Calculated properties

Crystal  Symmetry  System  measured  Theory  Result
Ba₂Lu₂O₅  P4/mmm  -  -  DFT-r2SCAN  a 4.307 Å; c-axis lattice parameter 8.329 Å; crystallographic density D_x 7.572 g/cm³; ⟨d_NN⟩ 2.302 Å; shortest Ba–neighbor distance in the first coordination shell 2.791 Å; longest Ba bond length in the first coordination shell 3.217 Å
GeO₈Si₂Sn  Immm  -  -  DFT-r2SCAN  a 5.736 Å; lattice parameter b 6.135 Å; c-axis lattice parameter 6.298 Å; crystallographic density D_x 5.627 g/cm³; ⟨d_NN⟩ 1.821 Å
AsGaIn₂Sb₂  P3m1  -0.75% biaxial strain parallel to (0001)  -  DFT-r2SCAN  a 4.399 Å; c-axis lattice parameter 21.85 Å; crystallographic density D_x 5.604 g/cm³; ⟨d_NN⟩ 2.674 Å; shortest In–neighbor distance in the first coordination shell 2.635 Å; longest In bond length in the first coordination shell 2.845 Å
As₂BeK₃Rb  R3m  -  -  DFT-r2SCAN  a 5.768 Å; c-axis lattice parameter 25.79 Å; crystallographic density D_x 2.424 g/cm³; ⟨d_NN⟩ 2.819 Å
Mg₂Pt₃Sc₂  R-3m  -  -  DFT-r2SCAN  a 4.573 Å; c-axis lattice parameter 21.48 Å; crystallographic density D_x 9.269 g/cm³; ⟨d_NN⟩ 2.704 Å
AuKNa₂O₂  Pnnm  -  a = 5.472, b = 10.256, c = 4 Å (diffraction, on the paper's own axes)  DFT-PBEsol  a 5.450 Å; lattice parameter b 10.11 Å; c-axis lattice parameter 3.899 Å; crystallographic density D_x 4.854 g/cm³; ⟨d_NN⟩ 2.212 Å
AgCuGeS₃SeSr  P1  -  -  DFT-PBEsol  a 6.045 Å; lattice parameter b 6.067 Å; c-axis lattice parameter 6.072 Å; crystallographic density D_x 4.965 g/cm³; ⟨d_NN⟩ 2.385 Å; shortest Cu–neighbor distance in the first coordination shell 2.223 Å
Se  C2/m  under an applied pressure of 4 GPa  Se (gray (metallic), hexagonal, P3121) at ambient pressure: density = 4.81 g/cm³ (293 K)  r2SCAN+D3(BJ)  a 11.37 Å; lattice parameter b 6.803 Å; c-axis lattice parameter 5.288 Å; crystallographic density D_x 5.535 g/cm³; ⟨d_NN⟩ 2.150 Å; shortest Se–neighbor distance in the first coordination shell 2.150 Å